First-principles data

When Fm-3m Au(110) deposited on P-4m2 AlInP2(100) [zincblende (110)] is calculated with r2SCAN+rVV10, the shortest interfacial contact distance is 2.35 angstrom and the interfacial dipole energy is 0.416 eV.
When β-MoB (Cmcm) is calculated with r2SCAN meta-GGA, the atomic volume is 10.3 A^3/atom. As measured, MoB (I41/amd) has a volume of 10.23 Å³/atom (diffraction).
When Fm-3m BaO(100) deposited on I-43m Ca4Al6O13(100) is calculated with r2SCAN+rVV10, the work of interfacial separation is 1.29 J m-2, the shortest interfacial contact distance is 1.76 angstrom and the interfacial dipole energy is -0.447 eV.
When I4/mmm La2BiO2(101) on Fd-3m Si(100) is calculated with r2SCAN+rVV10 (remark: this method failed a lab check: work of separation), the work of interfacial separation is 1.70 J m-2.